Cs2HgPdBr6 (I4/mmm)
functional: rev-vdW-DF2
volume: 33.6 Å³ per atom

Ca2BeSi3 (P3m1)
functional: DFT-r2SCAN
density: 2.41 g/cm³
energy above competing phases: 74 meV/atom
cohesive energy: 4.06 eV/atom
states at Fermi level: 0.23 per eV per atom

LiTiNiGa (F-43m)
functional: r2SCAN+rVV10
formation energy: -0.51 eV per atom

ThAuIn (P-62m)
functional: DFT-r2SCAN
magnetic moment: 0.00 μB per atom

Cu3PS4 (Pmn21)
functional: r2SCAN+rVV10
magnetic moment: 0.00 μB per atom

NaPb2NdS4 (P4/mmm)
functional: DFT-HSE06
remark: 4f levels left out
computed least direct gap: 0.86 eV

NaLiSO4 (I-4)
functional: DFT-r2SCAN
volume: 11.8 Å³ per atom
lab value: NaLiSO4 (P31c): volume 11.83 Å³/atom (296 K, diffraction)

MgCuGa (P6_3/mmc), wavelength: 250, thickness: 10
functional: DFT-PBEsol
yellowness b*: -4
chroma C*: 5
share of sunlight that a flat surface absorbs: 24 %
transmittance of daylight through a film 10 nm thick: 15 %
width of the hyperbolic range of photon energy: 0.00 eV
contrast of the reflectance between polarisations at 250 nm: 2 points

CuHfTaS5 (P2_1/m)
functional: r2SCAN+rVV10
magnetic moment: 0.00 μB per atom

Pd5ZnSe (P4/mmm)
functional: DFT-PBEsol
resistivity at 300 K of a square wire 8 nm wide: 45.2 μΩ cm

CaLuPd2 (P4/mmm)
functional: DFT-r2SCAN
volume: 20.9 Å³ per atom

alpha-mercuric sulfide
functional: DFT-r2SCAN
volume: 25.3 Å³ per atom
lab value: volume 23.55 Å³/atom (diffraction)

AuCrSeS (R3m)
functional: r2SCAN+rVV10
formation energy: -0.63 eV per atom

LiCaMg3Ge3 (Pmm2), element: Ca
functional: PBEsol, harmonic
lowest optical phonon at Γ (negative if imaginary) by PBEsol: 69 cm⁻¹
highest phonon at Γ without the LO shift by PBEsol: 338 cm⁻¹
lowest phonon among the waves that double the cell (negative if imaginary) by PBEsol: 49 cm⁻¹
most imaginary phonon (negative, or 0 if there is none) by PBEsol: 0 cm⁻¹
top of the phonon spectrum by PBEsol: 351 cm⁻¹
mean phonon frequency by PBEsol: 188 cm⁻¹

Hg2Si2O5 (C2)
functional: DFT-HSE06
volume: 18.6 Å³ per atom

digallium tritelluride (Ga2Te3) (Imm2)
functional: r2SCAN+rVV10
magnetic moment: 0.00 μB per atom